How well do first-principles methods describe RhAs (Pnma)?

Volume: calculated: PBEsol 15.3 Å³/atom; r2SCAN 15.61 Å³/atom; vdW-DF3-opt2 15.8 Å³/atom; PBE 15.93 Å³/atom; r2SCAN+rVV10 15.45 Å³/atom; HISS+SOC 15.11 Å³/atom; SevenNet-l3i5 (machine-learned potential) 16.04 Å³/atom; HSE06 15.27 Å³/atom; PET-OMat-S (machine-learned potential) 15.93 Å³/atom; PET-OMAD-S (machine-learned potential) 15.34 Å³/atom; LDA 15 Å³/atom; optB88-vdW 16.42 Å³/atom | measured: 15.09 Å³/atom (diffraction)
Superconducting temperature: calculated: r2SCAN 0.54 K; anisotropic Eliashberg theory in PBEsol 0.4 K; r2SCAN, by Allen and Dynes formula 0.62 K; isotropic Eliashberg theory in PBEsol 0.3 K; anisotropic Eliashberg theory in r2SCAN 0.8 K; r2SCAN, by McMillan's formula 0.61 K; isotropic Eliashberg theory in r2SCAN 0.6 K | measured: 0.58 K (B31)
Band gap: calculated: PBEsol 0.00 eV; HISS+SOC 0.00 eV; r2SCAN 0.00 eV; vdW-DF3-opt2 0.00 eV; r2SCAN+rVV10 0.00 eV; MGGAC 0.00 eV; TM 0.00 eV; HSE06 0.00 eV; WC 0.00 eV; PBE 0.00 eV; PBEsol+DMFT 0.00 eV; LDA 0.00 eV; optB88-vdW 0.00 eV | measured: 0 eV (B31, a metal, no gap)
Density: calculated: HSE06 9.67 g/cm³; PBEsol 9.65 g/cm³; r2SCAN 9.46 g/cm³; LDA 9.84 g/cm³; PBE 9.27 g/cm³; r2SCAN+rVV10 9.56 g/cm³ | measured: 9.72 g/cm³ (cherepanovite, natural mineral with minor Ru, Pt, Ni, calculated from X-ray cell)